{"compound": "ScTiMn4", "space_group": "F-43m", "method": "mBEEF", "remark": "doubtful", "net magnetization [μB per atom]": 0.59}
{"compound": "BaIn2O4", "space_group": "Fd-3m", "system": "at 4.5 GPa", "method": "DSH", "calculated minimum direct band gap [eV]": 4.643, "measured": "BaIn2O4 (monoclinic, P21/c) at ambient pressure: band gap 2.8 eV (powder, diffuse reflectance)"}
{"compound": "Mn3Cu", "space_group": "Pm-3m", "method": "GGA-PBEsol", "density of states within about 0.2 eV of the Fermi energy [states/eV per atom]": 1.492, "average electron speed at the Fermi level [10⁵ m/s]": 2.365, "spin polarization near the Fermi level [%]": 34.80, "maximum atom-resolved spin moment [μB]": 0.447}
{"compound": "Li2RhO2F", "space_group": "P-3m1", "method": "r²SCAN", "remark": "without LO-TO splitting", "top zone-centre optical mode [1/cm]": 594}